Calculated properties

GaN: the GaN(10−10) surface with 2 N and 4 H added, structure a13884; our DFT code (PBEsol); E_rel (start = 0) -0.83 eV
NbRhSb in Pnma, #62; r2SCAN; crystallographic density Dx 9.88 g/cc; E_hull (compound itself excluded from the hull) 221 meV/atom; cohesive energy Ec 5.19 eV atom⁻¹; density of states at the Fermi energy 0.37 per eV per atom
LiBiO2 in Ibam, #72; r2SCAN+D4; crystallographic density Dx 7.30 g/cc; E_hull (compound itself excluded from the hull) -16 meV/atom
Nb8AsSe in P21/m; r2SCAN; crystallographic density Dx 8.18 g/cc; E_hull (compound itself excluded from the hull) 36 meV/atom; cohesive energy Ec 6.04 eV atom⁻¹; density of states at the Fermi energy 0.67 per eV per atom
Ca6GaAsO2 in Fm-3m; r2SCAN; net magnetization 0.00 Bohr magnetons per atom
Ba2PtH in P3m1, #156, (0001) face; r2SCAN+rVV10; surface energy σ 0.31 J/m²
Ca2RuH6 in Fm-3m, #225; r2SCAN; calculated Eg 2.83 eV
ZrCuGe2 in P4/nmm, #129; r2SCAN; atomic volume 16.5 A^3/atom
1.1 µm layer of doped (1 × 10¹⁵/cm³) Ga2AsP; VASP (mBJ) (remark: an upper limit); log10 of the tunneling current density at breakdown -20 A/cm²
SiO2: α-quartz with 1 C and 2 H added, in charge state +2, structure f83f24; our DFT code (PBEsol); E_rel (start = 0) -4.20 eV
Y3Zr7Pt6 in Amm2, #38; r2SCAN; ΔHf -0.95 eV atom⁻¹
3C-SiC, doped with 10^18.05 cm⁻³ Ga, grown at 1400 °C with anion share 1; HSE06 defect energies with PBEsol corrections in mass action (remark: in holes, at the solubility limit); log10 of the doping limit in cm⁻³ 17.33
Cd2V2O7 (cadmium pyrovanadate) in C2/m, #12; HSE06; calculated Eg^dir 4.21 eV
Cd4GeSe6 in Cc, #9; r2SCAN+rVV10; atomic volume 26.4 A^3/atom; vs experiment: volume = 26.27 Å³/atom (293 K, diffraction)
Tl-doped SnSe (10^19.68 cm⁻³) grown at 600 °C with an anion share of 1; HSE (33% exact exchange); acceptor depth 0.00324 eV
rock-salt yttrium(III) nitride in Fm-3m, #225, (100) face; PBE; ionization potential (IP) 3.23 eV